{"formula": "MgZnSe2", "sg": "P3m1", "xc": "DFT-PBE", "ρ [g/cm^3]": 4.064, "mean nearest-neighbor separation [Å]": 2.514, "lattice parameter along the a axis [Å]": 4.148, "lattice constant c [Å]": 6.790, "average Se-site bond length (4 nearest neighbors) [Å]": 2.542}
{"formula": "α-FePO4", "sg": "P3121", "xc": "B3LYP", "remark": "not the ground state", "largest atomic spin magnetic moment [Bohr magnetons]": 4.139, "observed": "FePO4 (Pnma): ordered moment = 4.15 μB (for Fe, at 2 K, by neutron diffraction, on a powder)"}
{"formula": "tungsten ditelluride", "case": "sheet, +3% uniaxial strain along the shortest lattice vector", "xc": "SCAN", "orientationally averaged effective hole mass (harmonic average) [m₀]": 0.349, "strain energy [meV per atom]": 8.045, "in-plane uniaxial stress (+ tensile, − compressive) [N/m]": 2.466}
{"formula": "beta-tin selenide", "sg": "Cmcm", "case": "(010) biaxial strain, ε = +1.5%", "xc": "rev-vdW-DF2", "CBM effective mass [m₀]": 0.09}